First-principles data

crystal; symmetry; system; observed; functional; V/N [Å³/atom]
N2NbTi; P4/mmm; -1% [100] uniaxial strain; -; MACE-MPA-0 (machine-learned potential); 10.3
Ru2TaTi; Fm-3m; -; -; PBEsol; 14.8
AlN2Sc; R-3m; -; -; LDA; 9.5
cubic BaO3Ti; Pm-3m; +2% [001] uniaxial strain; unstrained BaO3Ti (Pm-3m): volume 12.87 Å³/atom (diffraction); PET-MAD-S 1.6+D3(BJ) (machine-learned potential); 12.7
CGeSi; P3m1; -; -; MACE-MPA-0 (machine-learned potential); 14.3
hcp Ag; P63/mmc; -; volume 17.81 Å³/atom (diffraction); r2SCAN; 17.4
TaW; Cmmm; -; -; WC; 16.6
layered CoLiO2; -; -; volume 8.06 Å³/atom (diffraction); PBEsol; 7.9
AsGaInSb; Pmm2; +1% [010] uniaxial strain; -; PET-OMat-S (machine-learned potential); 30.0
Ca2O6SiTi; Fm-3m; biaxially strained by +4.5% in the (001) plane; unstrained Ca2O6SiTi (Fm-3m): volume 10.17 Å³/atom (diffraction); r2SCAN; 10.8
O2Ti; P3121; -; O2Ti (P42/mnm): volume 10.40 Å³/atom (diffraction); PBEsol; 19.7
ClNTi2; P-6m2; -; -; PET-OMAD-S (machine-learned potential); 11.9